Simulation summary

DFT (r2SCAN) predicts that Sn2Ga3In4 (#15) has a ρλ along the worst axis of 16.9 ×10⁻¹⁶ Ω m².

hybrid DFT (HSE06) predicts that ZnCdTe2 (#122) has a calculated band gap of 1.88 eV.

r2SCAN+rVV10 predicts that Pr2O2IBr (#99) (remark: 4f levels left out) has an energy above the convex hull of 9 meV atom⁻¹, a density of 6.11 g/cm^3 and a formation energy E_f calculated with spin–orbit coupling (SOC) of -3.053 eV per atom.

DFT (r2SCAN) predicts that Cd3NiY10 (#194) has a mean atomic volume of 28.3 Å3/atom.

DFT (r2SCAN) predicts that CsNaH2 (P4/nmm) has a r2SCAN-calculated gap in the absence of spin-orbit effects of 3.21 eV.

Experimentally, SiN2 (Pa-3) has a bulk modulus of 354 GPa. DFT (r2SCAN) predicts that SiN2 (#205) has a linear pressure coefficient of Eg of 19.6 meV/GPa, a calculated slope of Eg versus the natural logarithm of volume of -6.89 eV, a calculated V(∂Eg^dir/∂V) of -3.87 eV and a bulk modulus of elasticity of 351 GPa.

hybrid DFT (HSE06) predicts that GaHgTeCl (#156) has a calculated direct gap Eg^dir of 2.45 eV, a calculated band gap in the presence of spin-orbit coupling of 2.17 eV and a calculated min. direct gap (incl. SOC) of 2.40 eV.

DFT (r2SCAN) predicts that LaAgAu4Ga2 (R-3m) has an EFG tensor eigenvalue Vzz for Ga of 5.10 ×10²¹ V/m², a Ga quadrupolar asymmetry parameter ηQ of 0.00, an absolute value of the nuclear quadrupole coupling constant of gallium of 21.1 MHz and a highest pure quadrupole resonance frequency of gallium of 10.5 MHz.

DFT (r2SCAN) gives Zr3Cu (Cmcm) an ε2^inter(0.5 eV) of 71, an ε2^inter(0.75 eV) of 61, an ε2^inter(1 eV) of 46, an ε2^inter(1.25 eV) of 42, an ε2^inter(1.5 eV) of 35 and an ε2^inter(2 eV) of 24.

r2SCAN+U predicts that MnSbO4 (I41md) has an ε2^inter(0.5 eV) of 7.6, an ε2^inter(0.75 eV) of 7.3, an ε2^inter(1 eV) of 2.9, an ε2^inter(1.25 eV) of 1.2, an ε2^inter(1.5 eV) of 1.0 and an ε2^inter(2 eV) of 1.5.

DFT (r2SCAN) gives GaZnCsF6 (#74) an EFG tensor eigenvalue Vzz for Cs of -0.67 ×10²¹ V/m², a Cs quadrupolar asymmetry parameter ηQ of 0.08, an absolute value of the nuclear quadrupole coupling constant of cesium of 0.056 MHz, a highest pure quadrupole resonance frequency of cesium of 0.012 MHz, an EFG tensor eigenvalue Vzz for Zn of -3.92 ×10²¹ V/m² and a Zn quadrupolar asymmetry parameter ηQ of 0.22.

r2SCAN shifted to the HSE06 gap gives Ba2GdNbO6 (I4/m) a lowest photon energy with direct absorption coefficient α_dir ≥ 1 μm⁻¹ of 4.60 eV, a calculated onset energy in excess of the band gap Eg of 0.05 eV, a lowest photon energy with direct absorption coefficient α_dir ≥ 10 μm⁻¹ of 5.21 eV, a 589 nm absorption coefficient due to k-conserving transitions of 0.00 per μm and an ideal solar cell efficiency for a 0.5 μm thick absorber with direct absorption only of 0.0 %.

DFT (r2SCAN) gives TaTiB3 (#63) a D(EF) with spin-orbit interaction of 0.14 per eV per atom and a cohesive energy with SOC of 7.16 eV per atom.

DFT (r2SCAN) predicts that CoMn3Nb2 (#194) has an average Bader volume of Nb of 15.5 Å³, an average Bader volume of Mn of 12.9 Å³ and an average Bader volume of Co of 14.1 Å³.

r2SCAN+rVV10 predicts that TiFr2Te3 (#63) has an average partial charge on francium by Bader partitioning of 0.78 e, an average partial charge on titanium by Bader partitioning of 1.52 e and an average partial charge on tellurium by Bader partitioning of -1.02 e.

DFT (r2SCAN) gives EuCa3Cl4F4 (#99) a DOS effective mass md* of the conduction band of 0.58 m_0, a CB effective density of states at 300 K of 1.1e+19 cm^-3, an energy difference from the first conduction band to the next with the same spin of 0.41 eV, an energy separation to the opposite-spin conduction band minimum of 0.18 eV, a hole density-of-states effective mass of 23 m_0 and an effective density of states in the valence band at 300 K of 2.7e+21 cm^-3.